Computed values

Q: What does HSE12s give for Al2BPAs2 (P3m1) (+1% biaxial strain in the (0001) plane, other dimensions held)?
A: The theoretical direct band gap is 1.020 eV.

Q: What does r2SCAN give for tetragonal Cd2SiS4 (I-42m) (uniaxial strain ε = +2% along [100])?
A: The unit-cell parameter c is 9.576 angstrom, the density ρ is 3.630 g cm⁻³, the mean nearest-neighbour (NN) spacing is 2.249 angstrom, the distance from silicon to the closest atom in its first coordination shell is 2.130 angstrom, the first-shell Si bond distance (max.) is 2.130 angstrom and the mean transverse normal strain is -0.706 %.

Task: estimate the PBEsol result for cubic FeSi (iron monosilicide) (Pm-3m) ((001) biaxial strain, ε = +3%).
Answer: cell volume per atom 10.6 Å^3/atom

Q: What does HSE06 give for trigonal Al2Tl2SSe3 (P3m1)?
A: The lowest zone-center optical phonon frequency (negative if imaginary) is 30.02 cm⁻¹.

Task: estimate the r2SCAN+rVV10 result for PtTeCl2 (P-1).
Answer: B_0 28 GPa

Task: estimate the PET-OMAD-S (machine-learned potential) result for AgAu2TeSe3I (Cm).
Answer: cell volume per atom 27.1 Å^3/atom

Task: estimate the HSE06 result for rhombohedral PtAl4 (R-3m).
Answer: theoretical E_g 0.00 eV

Task: estimate the r2SCAN result for FrAu2CuSe2 (C2/m) (+1% uniaxial strain along [010]) (remark: without LO-TO splitting).
Answer: highest-frequency Γ mode without LO–TO splitting 301 cm⁻¹

Q: What does HSE06+BSE give for trigonal SrNbSbO6 (P312)?
A: The ground-state direct-exciton binding energy is 0.766 eV and the refractive index at 589 nm including excitonic effects is 2.099.

Task: estimate the vdW-DF2 result for wurtzite InAs (P63mc) (+1.6% uniaxial strain along [0001]) (remark: without LO-TO splitting).
Answer: highest-frequency Γ mode without LO–TO splitting 183 cm⁻¹
Experimentally, InAs (P63mc) has a highest zone-centre phonon of 217.2 cm⁻¹ (nanostructure, 78 K, Raman scattering).

Q: What does LDA give for LuCuSe2 (C2/m)?
A: The theoretical E_g is 0.78 eV.

Q: What does HSE06 give for orthorhombic Lu4P3Sb (Cmmm)?
A: The density of states within about 0.2 eV of the Fermi energy is 0.071 states/eV per atom.

Q: What does r2SCAN give for elpasolite Rb2KGaF6?
A: The enthalpy of formation is -3.08 eV atom⁻¹.

Task: estimate the PBEsol result for NbNi3 (P63/mmc).
Answer: intrinsic resistivity at 300 K 25.3 μΩ·cm

Task: estimate the DD-RSH-CAM result for triclinic Cs2ZrBr3Cl3 (P1).
Answer: theoretical E_g 5.79 eV

Q: What does LDA give for hexagonal Mo4Al3 (P6/mmm) (at the lattice parameters of Nb4Al3) (remark: doubtful: the average over energy may be far from the value at the Fermi level itself, and can even change the other way)?
A: The density of states within about 0.2 eV of the Fermi energy is 0.681 states/eV per atom.

Task: estimate the PBEsol result for orthorhombic Ru2PtNi (Pmm2).
Answer: intrinsic resistivity at 300 K 11.5 μΩ·cm

Task: estimate the PBEsol result for W3Mo (Pmm2).
Answer: enthalpy of formation 0.09 eV atom⁻¹

Q: What does PET-MAD-S 1.6 (machine-learned potential) give for Cd2Pb2ZnSe5 (R3m)?
A: The enthalpy of formation is -0.63 eV atom⁻¹.

Q: What does HSE06+D3(BJ) give for monoclinic ZrSe3 (zirconium triselenide) (P21/m) (uniaxial ε_[010] = +2%, ε_⊥ = 0)?
A: The theoretical E_g is 0.88 eV.
When unstrained ZrSe3 (ZrSe3 type, P21/m) is measured, the optical gap is 1.25 eV.

Q: What does HSE06+D3(BJ) give for monoclinic Bi2Sb2S2Te3Se (Cm)?
A: The m_h* (harmonic average over directions) is 0.067 mₑ and the ΔE_mix vs. C2/m BiSbSTe2 and C2/m BiSbSSe2 is 9.949 meV/atom.

Q: What does SevenNet-0 (machine-learned potential) give for rhombohedral LiNi2IO6 (R3)?
A: The lowest zone-center optical phonon frequency (negative if imaginary) is 140.6 cm⁻¹.

Q: What does r2SCAN give for cubic VW (Fd-3m) ((111) biaxial strain, ε = +0.75%)?
A: The density of states within about 0.2 eV of the Fermi energy is 0.909 states/eV per atom, the Fermi-surface average of v_F is 5.049 10⁵ m/s, the E(ε) − E(0) is 1.435 meV/atom and the mean in-plane stress (negative in compression) is 2.079 GPa.

Q: What does PBEsol give for tetragonal SrRhAl4Si2 (P4/mmm)?
A: The elastic stiffness coefficient c33 is 162.7 GPa, the elastic stiffness coefficient c44 is 63.47 GPa, the ν (Hill average) is 0.248, the longitudinal wave velocity of the polycrystalline aggregate is 6.488 km s⁻¹, the v_t (polycrystal) is 3.754 km s⁻¹ and the elastic Debye temperature θ_D is 472.2 K.

Q: What does vdW-DF-cx give for hexagonal Cd2Cu2SiGe (P-6m2)?
A: The cell volume per atom is 17.1 Å^3/atom.

Q: What does PBEsol give for TaNbZn2 (P4/mmm)?
A: The cell volume per atom is 15.5 Å^3/atom.

Task: estimate the PBEsol result for YAgSe2 (P2/m).
Answer: lowest zone-center optical phonon frequency (negative if imaginary) 49.53 cm⁻¹, ⟨ε_∞⟩ 8.632, direction-averaged lattice contribution to the thermal conductivity at 300 K 1.126 W/m-K, mean κ_lat of the monoisotopic crystal at T = 300 K 1.129 W/m-K and long-wavelength refractive index n_∞ averaged over polarisation directions 2.938

Task: estimate the PBEsol result for 2H-AuAlO2 (P63/mmc).
Answer: direction-averaged lattice contribution to the thermal conductivity at 300 K 37.97 W/m-K, κ_L perpendicular to c at 300 K 40.96 W/m-K, κ_ph ∥ c at 300 K 31.99 W/m-K and mean κ_lat of the monoisotopic crystal at T = 300 K 38.02 W/m-K

Task: estimate the PET-OMat-S (machine-learned potential) result for orthorhombic TiGeO4 (Cmmm) (under 15 GPa).
Answer: direction-averaged lattice contribution to the thermal conductivity at 300 K 26.75 W/m-K and mean κ_lat of the monoisotopic crystal at T = 300 K 27.39 W/m-K

Q: What does LDA give for trigonal GaAl2P3 (P3m1) (uniaxial strain ε = +1% along [0001])?
A: The cell volume per atom is 20.2 Å^3/atom.

Task: estimate the r2SCAN result for cubic Ca2AlTaO6 (Fm-3m).
Answer: density ρ 5.657 g cm⁻³, mean nearest-neighbour (NN) spacing 2.050 angstrom, lattice constant a 7.669 angstrom and average Ca-site bond length (12 nearest neighbors) 2.712 angstrom

Task: estimate the PBEsol result for CuAu5Ga2 (I4/mmm).
Answer: cell volume per atom 16.1 Å^3/atom